Calculated properties

PBEsol run on cubic Fe₃Ge (Fm-3m), uniaxial strain ε = +1.5% along [111] finished: net magnetization = 1.29 μ_B/atom; vs expt.: unstrained Fe3Ge (Fm-3m): saturation moment per atom 1.323 μB (saturation magnetisation)
LDA run on tetragonal UFe₂Ge₂ (I4/mmm), uniaxial strain ε = +1% along [001] finished: electronic density of states near the Fermi level (within about 0.2 eV) = 1.481 states/eV per atom, degree of spin polarisation around EF = 43.97 %, max. atomic spin moment ms = 1.046 Bohr magnetons